DFT results

When CsAuMnTe₂ in No. 67 is calculated with r2SCAN (remark: not the ground state), the maximum local spin moment is 4.545 Bohr magnetons.
When MnFeS₂ in No. 115 is calculated with N12-SX (remark: doubtful), the maximum local spin moment is 2.841 Bohr magnetons.
When MnPtO₄ in No. 2 is calculated with optB88-vdW+U, the maximum local spin moment is 3.221 Bohr magnetons.
When CsKBaMnBr6 in P3m1 is calculated with SCAN+rVV10, the maximum local spin moment is 4.517 Bohr magnetons.
When EuOH in No. 166 (-4.5% biaxial strain in the (0001) plane, other dimensions held) is calculated with r2SCAN, the maximum local spin moment is 6.022 Bohr magnetons, the E_strain is 51.81 meV per atom and the mean in-plane stress σ∥ (positive = tensile) is -15.19 GPa.
We ran LDA on CuSiO3 in Pmma (remark: not the ground state) and found that its maximum local spin moment is 0.640 Bohr magnetons.
When VBr2 in P-3m1 is calculated with HSE06+D3(BJ), the maximum local spin moment is 2.694 Bohr magnetons.
We ran r2SCAN on Fr₂MoCuI₆ in No. 225 (at 1.5 GPa) (remark: not the ground state) and found that its maximum local spin moment is 2.555 Bohr magnetons.
When VFeSb in P63/mmc (+3% uniaxial strain along [1-100]) is calculated with WC (remark: doubtful), the maximum local spin moment is 0.000 Bohr magnetons and the spin polarization P close to the Fermi level is 9.55 %.
We ran MGGAC on GdVO4 in P4/nbm (-2% uniaxial strain along [110]) and found that its maximum local spin moment is 6.788 Bohr magnetons.
We ran HSE12s on EuMn₂P₂ in No. 164 and found that its maximum local spin moment is 7.050 Bohr magnetons.
Experimentally, Ni2SiO4 (Pnma) has an ordered moment of 2.08 μB (for Ni, 2 K, neutron powder diffraction). When Ni₂SiO₄ spinel is calculated with PBEsol+SOC, the maximum local spin moment is 1.552 Bohr magnetons and the max. abs. orbital moment on a single atom is 0.142 Bohr magnetons.